Simulation summary

Ta5MoN6 in P-6m2; SCAN; density of states within about 0.4 eV of the Fermi energy 0.166 states/eV per atom
Sr2SbNbO6 in I4/m; MACE-MPA-0 (machine-learned potential); lowest zone-centre optic mode frequency (negative when imaginary) -121.3 cm⁻¹
CdCl2-type NiI2 in R-3m; LDA (remark: not the ground state); lowest zone-centre optic mode frequency (negative when imaginary) 78.30 cm⁻¹
Mg2CaCl6 in C2/m; PET-OMAD-S+D3(BJ) (machine-learned potential); bulk elastic modulus 24 GPa
YGa2Al3N6 in Cm; PBEsol; calculated energy band gap 2.59 eV
Pb3SSe2 in Immm, +1.2% biaxial strain in the (001) plane; SevenNet-0 (machine-learned potential); volume per atom 29.5 Å^3/atom
Fe2PtPdNi8 in Pm; PBE; net magnetization 0.95 μ_B/atom
tetragonal rutile SnO2, (001) biaxial strain, ε = +1%; PBE; lowest zone-centre optic mode frequency (negative when imaginary) 116.1 cm⁻¹
Ta2O5 in C2/m, initial space group C2/m; HSE06@PBE; calculated energy band gap 3.91 eV; vs experiment: Ta2O5 (phase not stated): band gap = 4.2 eV (300 K)
ZrTiSe4, two-dimensional crystal, under an in-plane biaxial strain of -1%; RPBE; ΔE vs. the undeformed cell 1.714 meV atom⁻¹; average in-plane stress σ2D (+ tensile, − compressive) -0.589 N/m
MnCo2Ga in Fm-3m, same cell size and shape as MnCo2Sb; r2SCAN (remark: doubtful); longitudinal acoustic velocity (polycrystalline average) 3.976 km s⁻¹; polycrystalline shear wave velocity 2.607 km s⁻¹; θD^el 358.7 K; vs experiment: unstrained MnCo2Ga (L21 full Heusler, Fm-3m): Debye temperature = 360 K (single crystal, calorimetric, specific heat)
Hg-1223 (HgBa2Ca2Cu3O8), (001) biaxial strain, ε = -0.5%; PBE; ΔE vs. the undeformed cell 0.745 meV atom⁻¹; direction-averaged in-plane stress σip (positive for tension) -1.337 GPa